layered hexagonal AlN (space group P6₃/mmc), +2.4% uniaxial strain along [0001] | DFT (PBE) (remark: without LO-TO splitting) | highest phonon wavenumber at q = 0 (without LO–TO splitting) 693 cm⁻¹; vs experiment: AlN (F-43m): highest zone-centre phonon = 646 cm⁻¹ (film, infrared spectroscopic ellipsometry)
BeCl2 (space group Fm-3m) | DFT (LDA) | computed energy band gap 1.78 eV
AlAsGa₃P₃ (space group Cm), +1.5% uniaxial strain along [010] | DFT (PBEsol) | V/N 21.0 A^3/atom
ZrNbN2 (space group P4/mmm), +2% uniaxial strain along [001] | DFT (PBEsol) | computed energy band gap 0.00 eV
B₄Fe₂NiPd (space group Pm) | MACE-MPA-0 (machine-learned potential) | ΔEf -0.16 eV atom⁻¹
Al₂GaSb₃ (space group P3m1), at 4 GPa | HSE06@PBE | computed energy band gap 1.45 eV
Ag₂PdSn (space group Pm) | DFT (PBE) | V/N 18.3 A^3/atom
face-centered cubic Ru | rSCAN | DOS within ~0.4 eV of EF 1.073 states/eV per atom
MoS₂Se₂W (space group Cm), +0.75% biaxial strain in the (100) plane | PET-OMAD-S+D3(BJ) (machine-learned potential) | V/N 17.7 A^3/atom
Co₂Fe₂NiPd₃ (space group P2/m), +1.6% biaxial strain in the (001) plane | WC | DOS within ~0.2 eV of EF 0.950 states/eV per atom | spin polarization ratio near the Fermi energy -69.27 % | maximum local spin moment 2.997 Bohr magnetons
CoIrNi (space group P3m1), +4.5% shear strain between [0001] and [11-20] | DFT (PBE) (remark: doubtful) | DOS within ~0.4 eV of EF 1.351 states/eV per atom | maximum local spin moment 1.749 Bohr magnetons
HfZr2TiO8 (space group Pm), -0.5% uniaxial strain along [001] | PET-MAD-S 1.6 (machine-learned potential) | strain energy 0.061 meV per atom | uniaxial stress σ (positive in tension) -0.190 GPa
AlGaP₂ (space group R3m), +3% biaxial strain in the (11-20) plane, other dimensions held | PBE+D3(BJ) | electron band mass 0.12 m_e
AlIn₃N₆Sc₂ (space group Fmmm), Fmmm order with 50% unlike pairs | DFT (PBEsol) (remark: doubtful: it includes the strain energy of another functional's geometry) | ΔEf -0.73 eV atom⁻¹
cubic Br₆K₂Sn, +1.6% biaxial strain in the (001) plane | DFT (r2SCAN) | strain energy 0.833 meV per atom | average in-plane stress (σxx + σyy)/2 (tensile > 0) 0.266 GPa
As₂AuCoSi₂ (space group R3m) | AM05 (remark: doubtful: it includes the strain energy of another functional's geometry) | ΔEf -0.01 eV atom⁻¹
bct Sn (space group I4/mmm) | DFT (LDA) | theoretical density 7.700 g/cm³ | mean nearest-neighbour (NN) spacing 3.228 Å | lattice constant a 3.884 Å | lattice constant c 3.394 Å | avg. NN distance at the Sn site (10 neighbors) 3.262 Å; vs experiment: a = 3.182, c = 5.831 Å (diffraction); Sn (phase not stated): density = 7.3 g/cm³ (293 K, higher of two allotrope values)
Mg₂O₅Zn₃ (space group R3m), -2% biaxial strain in the (10-10) plane | MACE-MPA-0 (machine-learned potential) | strain energy 5.863 meV per atom | average in-plane stress (σxx + σyy)/2 (tensile > 0) -3.771 GPa
PdAgAl4 (space group P4/mmm), on the lattice of PdCuAl4 | DFT (PBE) | mean nearest-neighbour (NN) spacing 2.531 Å | avg. NN distance at the Ag site (8 neighbors) 2.578 Å
HfO₈SiSn₂ (space group R3m) | LAK | electron band mass 0.66 m_e
Au₄Fe (space group R3̄m) | MACE-MPA-0 (machine-learned potential) | ΔEf 0.11 eV atom⁻¹
OSeTa (space group Cmmm) | DFT (LDA) (remark: doubtful: it includes the strain energy of another functional's geometry) | ΔEf -1.70 eV atom⁻¹
C₂SiSn (space group P3m1) | DFT (PBEsol) | elastic constant C13 60.59 GPa | elastic constant C33 419.8 GPa | elastic constant C44 92.39 GPa | ν_VRH 0.218 | theoretical Vickers hardness (Hv, empirical model) 17.76 GPa | longitudinal wave velocity of the polycrystalline aggregate 7.749 km/s
Mo₂NbW₂ (space group Fmm2), -0.75% biaxial strain in the (001) plane | DFT (PBE) | DOS within ~0.2 eV of EF 0.485 states/eV per atom | strain energy 2.493 meV per atom | average in-plane stress (σxx + σyy)/2 (tensile > 0) -3.272 GPa
In₂O₄Zn (space group Fd3̄m), on the lattice of ZnGa2O4 | DFT (PBE) | electron band mass 0.24 m_e
Mn₂SSe (space group P3m1), on the lattice of Zn2SSe | DFT (PBEsol) | DOS within ~0.2 eV of EF 0.822 states/eV per atom | ⟨vF⟩ 2.160 10⁵ m/s | spin polarization ratio near the Fermi energy -43.36 % | maximum local spin moment 3.983 Bohr magnetons
Ga₃Zr (space group I4/mmm), on the lattice of TiGa3 | DFT (PBE) | DOS within ~0.2 eV of EF 0.270 states/eV per atom | ⟨vF⟩ 7.353 10⁵ m/s | directionally averaged bare plasma frequency 5.193 eV | Drude ħω_p (ab-plane component) 5.328 eV | c-axis Drude plasma frequency 4.912 eV | direction-averaged resistivity scaling figure of merit (ρ0λ) 14.80 10⁻¹⁶ Ω m²
luzonite-type As₄GaIn₃ (space group P4̄3m) | hybrid DFT (HSE06) | computed energy band gap 0.63 eV; vs experiment: As4GaIn3 (alloy, F-43m): band gap = 0.57 eV (13 K, photoluminescence)
MgMn₂O₄ (space group Cmc2₁) | DFT (PBE) | V/N 9.8 A^3/atom; vs experiment: MgMn2O4 (I41/amd): volume = 10.88 Å³/atom (diffraction)
BaCaMg4P4 (space group P2/m) | DFT (PBEsol) | theoretical density 2.876 g/cm³ | mean nearest-neighbour (NN) spacing 2.677 Å | lattice constant a 7.229 Å | b lattice parameter 4.284 Å | lattice constant c 7.429 Å | lattice angle β of the conventional cell 90.29 degrees
WSSe (space group P-6m2) | rev-vdW-DF2 | GH 39.24 GPa | isotropic Young's modulus in the Voigt–Reuss–Hill (VRH) scheme 95.20 GPa | elastic constant C11 218.3 GPa | elastic constant C12 46.09 GPa | elastic constant C13 11.27 GPa
GaIn₅N₆ (space group P3m1) | PBE+D3 (remark: doubtful: it includes the strain energy of another functional's geometry) | ΔEf -0.04 eV atom⁻¹